Compound & Symmetry & Method & Remark & Result & observed \\
\hline
LaScO3 & C2/m & PBEsol & - & one-third of the trace of the high-frequency dielectric tensor 4.132; long-wavelength refractive index n$_{∞}$ averaged over polarisation directions 2.033 & LaScO3 (Pnma): refractive index 2.15 (film, ellipsometry at 400 nm) \\
lead zirconate titanate 50/50 & I4mm, #107 & PBEsol & - & one-third of the trace of the high-frequency dielectric tensor 6.875; long-wavelength refractive index n$_{∞}$ averaged over polarisation directions 2.622; birefringence (n$_{e}$ − n$_{o}$) -0.061 & PbZr0.5Ti0.5O3 (alloy, P4mm): refractive index 2.54 (film, ellipsometry at 633 nm); PbZr0.5Ti0.5O3 (perovskite, P4mm): electronic permittivity 5.64 (film, spectroscopic ellipsometry) \\
potassium silver aluminum fluoride KAgAlF$_{5}$ & Pmmm, #47 & PBEsol & - & one-third of the trace of the high-frequency dielectric tensor 2.196; long-wavelength refractive index n$_{∞}$ averaged over polarisation directions 1.482 & - \\
chalcopyrite magnesium silicon arsenide & - & PBEsol & doubtful & one-third of the trace of the high-frequency dielectric tensor 10.29; long-wavelength refractive index n$_{∞}$ averaged over polarisation directions 3.208 & - \\